DFT results

perovskite KTaO<sub>3</sub>
functional: PBEsol
average high-frequency dielectric constant: 5.553
n<sub>∞</sub> (orientational average): 2.356
linear birefringence (e-ray index minus o-ray index): 0.000
experiment: electronic permittivity 4.3 (single crystal, infrared reflectivity), refractive index 2.152 (single crystal, refractive index at 1539 nm)

rhombohedral NaICl<sub>2</sub> in R-3m
functional: LDA
average high-frequency dielectric constant: 4.088
n<sub>∞</sub> (orientational average): 2.022
linear birefringence (e-ray index minus o-ray index): 0.662

cubic GaP, cell parameters taken from AlP
functional: PBE+D4
average high-frequency dielectric constant: 10.64
n<sub>∞</sub> (orientational average): 3.261
linear birefringence (e-ray index minus o-ray index): 0.000
experiment: unstrained GaP (F-43m): refractive index 3.3 (at 650 nm); unstrained GaP (zincblende, F-43m): electronic permittivity 9.11 (300 K, derived from refractive index data)

cubic Rb<sub>2</sub>PtH<sub>6</sub> in Fm-3m
functional: RPBE
average high-frequency dielectric constant: 2.686
n<sub>∞</sub> (orientational average): 1.639
linear birefringence (e-ray index minus o-ray index): 0.000

zinc-blende ZnSe, uniaxial [111] strain of -2%
functional: PBEsol
remark: doubtful
average high-frequency dielectric constant: 7.420
n<sub>∞</sub> (orientational average): 2.724
experiment: unstrained ZnSe (F-43m): electronic permittivity 6.1 (300 K); unstrained ZnSe (cubic, F-43m): refractive index 2.6 (single crystal, at 633 nm)

cubic PbBF<sub>4</sub>I in F-43m
functional: PBE
average high-frequency dielectric constant: 4.692
n<sub>∞</sub> (orientational average): 2.166
linear birefringence (e-ray index minus o-ray index): 0.000

rhombohedral ordered Sn<sub>0.75</sub>Si<sub>0.25</sub>O<sub>2</sub> in R-3, +1.6% biaxial strain parallel to (0001)
functional: PBEsol
remark: doubtful
average high-frequency dielectric constant: 5.536
n<sub>∞</sub> (orientational average): 2.353

hexagonal GaAs in P6<sub>3</sub>mc, cell parameters taken from GaP
functional: PBEsol
remark: doubtful
average high-frequency dielectric constant: 11.48
experiment: unstrained GaAs (F-43m): electronic permittivity 11